DFT results

Within DFT (PBE), B2O3 in No. 189 is found to have a volume of 28 Å³ per atom. Experimentally, B2O3 (P3121) has a volume of 9.05 Å³/atom (diffraction).